Compound	Space group	Case	Functional	Remark	Result	lab value
SnZrCo2H6	No. 38	treated as non-magnetic	DFT-r2SCAN	-	density of states within about 0.2 eV of the Fermi level 0.455 states/eV per atom	-
CSi3	P3m1	-	DFT (LDA)	-	density of states within about 0.2 eV of the Fermi level 0.221 states/eV per atom; mean Fermi velocity 5.201 10⁵ m/s	-
Ti2TaHfSi4	No. 25	3 GPa	DFT-PBEsol	-	density of states within about 0.2 eV of the Fermi level 0.583 states/eV per atom	-
PtPd2NiSi4	P4mm	-3.6% biaxial strain in the (001) plane	DFT-r2SCAN	doubtful: the k-mesh, or the interpolation on it, may be too coarse	density of states within about 0.2 eV of the Fermi level 0.266 states/eV per atom	-
ZrHfSe2Te2	-	two-dimensional (2D) nanosheet, uniaxially strained by +2% along a shortest lattice vector, transverse dimensions unchanged	DFT-PBE	-	density of states within about 0.2 eV of the Fermi level 0.139 states/eV per atom; energy relative to the unstrained cell 2.270 meV/atom; uniaxial stress, positive in tension 0.818 N/m	-
delafossite CoPdO2	-	-	DFT (LDA)	doubtful	density of states within about 0.2 eV of the Fermi level 0.177 states/eV per atom; mean Fermi velocity 4.734 10⁵ m/s	-
HfZrNi2Si4	Pm	-	DFT-r2SCAN	-	density of states within about 0.2 eV of the Fermi level 0.236 states/eV per atom	-
Ta3B2Si	No. 164	uniaxial ε_[0001] = +2.4%, ε⊥ = 0	DFT (LDA)	-	density of states within about 0.2 eV of the Fermi level 0.415 states/eV per atom; energy relative to the unstrained cell 6.692 meV/atom; uniaxial stress, positive in tension 6.733 GPa	-
MnCuO2	No. 12	uniaxial ε_[010] = +1.5%, ε⊥ = 0	DFT-PBE	doubtful	density of states within about 0.2 eV of the Fermi level 0.089 states/eV per atom; spin polarisation near the Fermi level 78.28 %	-
ordered Si0.5Sn0.5	No. 160	-	DFT-r2SCAN	-	density of states within about 0.2 eV of the Fermi level 0.096 states/eV per atom	-
PbGe2SnTe5	P3m1	-	revPBE	doubtful	density of states within about 0.2 eV of the Fermi level 0.471 states/eV per atom	-
ordered W0.75Mo0.25	No. 10	-	DFT-PBE	-	density of states within about 0.2 eV of the Fermi level 0.496 states/eV per atom; mean Fermi velocity 7.255 10⁵ m/s; Drude plasma energy (mean over directions) 7.468 eV; resistivity times mean free path, ρλ (mean over directions) 7.967 10⁻¹⁶ Ω m²	-
GePbCSn	R3m	-	DFT-PBEsol	-	density of states within about 0.2 eV of the Fermi level 0.425 states/eV per atom	-
Bi2Pt	No. 139	(001) in-plane biaxial strain of +2%, no out-of-plane cell relaxation	optB88-vdW	-	density of states within about 0.2 eV of the Fermi level 0.471 states/eV per atom; energy relative to the unstrained cell 8.003 meV/atom; mean in-plane stress, positive in tension 2.246 GPa	-
R8 Sn	R-3	-	DFT-PBE	-	density of states within about 0.2 eV of the Fermi level 0.200 states/eV per atom	-
TaNbC2	P4/mmm	+1.5% biaxial strain in the (110) plane	DFT-PBE	-	density of states within about 0.2 eV of the Fermi level 0.336 states/eV per atom; mean Fermi velocity 8.600 10⁵ m/s	-
TaWSe4	No. 187	-	rev-vdW-DF2	-	density of states within about 0.2 eV of the Fermi level 0.446 states/eV per atom	-
NiPt2Ru	No. 123	-1.2% axial strain in the [110] direction	DFT-PBE	-	density of states within about 0.2 eV of the Fermi level 1.613 states/eV per atom; energy relative to the unstrained cell 2.379 meV/atom; uniaxial stress, positive in tension -4.605 GPa	-
PdCoFe	No. 156	-	DFT (LDA)	-	density of states within about 0.2 eV of the Fermi level 1.230 states/eV per atom; mean Fermi velocity 2.364 10⁵ m/s; spin polarisation near the Fermi level -69.95 %; largest spin moment on one atom 2.641 μB	-
InAlPBi	No. 156	with the lattice vectors of InAlPSb	PBE+D3	-	density of states within about 0.2 eV of the Fermi level 0.259 states/eV per atom; mean Fermi velocity 3.506 10⁵ m/s	-
β-FeB	-	(001) in-plane biaxial strain of -2.25%, no out-of-plane cell relaxation	DFT-PBEsol	-	density of states within about 0.2 eV of the Fermi level 0.762 states/eV per atom; spin polarisation near the Fermi level -75.63 %; largest spin moment on one atom 1.188 μB	unstrained FeB (Pnma): ordered moment 1.1 μB (for Fe, 4 K, magnetisation)
face-centered cubic Au	-	-	DFT-r2SCAN	-	density of states within about 0.2 eV of the Fermi level 0.271 states/eV per atom; mean Fermi velocity 14.23 10⁵ m/s; shear modulus (Hill average) 19.10 GPa; Young's modulus (Hill average) 55.04 GPa; elastic constant C11 170.3 GPa; elastic constant C12 147.6 GPa	shear modulus 27.5 GPa, Young's modulus 80 GPa (fcc, 298 K), C11 186 GPa (fcc, single crystal, 298 K), C12 157 GPa (fcc, single crystal, 298 K)
HfN	No. 225	with the lattice vectors of NbN	DFT-r2SCAN	-	density of states within about 0.2 eV of the Fermi level 0.272 states/eV per atom	-
CuCeSrO4	No. 107	-	DFT-PBE	doubtful	density of states within about 0.2 eV of the Fermi level 0.532 states/eV per atom	-
rhombohedral Sb	No. 166	-	PBE+D3(BJ)	doubtful	density of states within about 0.2 eV of the Fermi level 0.079 states/eV per atom	-
PdNiGeSi	Pmm2	at 4.5 GPa	WC	-	density of states within about 0.2 eV of the Fermi level 0.307 states/eV per atom; mean Fermi velocity 6.166 10⁵ m/s	-
TaAsBr	No. 160	1 GPa	PBE+D3(BJ)	doubtful: the average over energy may be far from the value at the Fermi level itself, and can even change the other way	density of states within about 0.2 eV of the Fermi level 0.507 states/eV per atom	-
hexagonal close-packed Rh	-	uniaxial ε_[0001] = +1%, ε⊥ = 0	revPBE	-	density of states within about 0.2 eV of the Fermi level 1.784 states/eV per atom	-
Be	No. 194	biaxially strained by -0.8% in the (0001) plane	WC	-	density of states within about 0.2 eV of the Fermi level 0.056 states/eV per atom	-
NiPt3GeSi3	No. 6	biaxially strained by +0.8% in the (001) plane	DFT-r2SCAN	-	density of states within about 0.2 eV of the Fermi level 0.269 states/eV per atom	-
SnPb	No. 166	-	DFT (LDA)	-	density of states within about 0.2 eV of the Fermi level 0.491 states/eV per atom; mean Fermi velocity 14.17 10⁵ m/s	-
Hf2ZrTiN4	P2/m	+2% biaxial strain in the (001) plane	DFT-PBEsol	-	density of states within about 0.2 eV of the Fermi level 0.362 states/eV per atom; energy relative to the unstrained cell 12.16 meV/atom; mean in-plane stress, positive in tension 9.238 GPa	-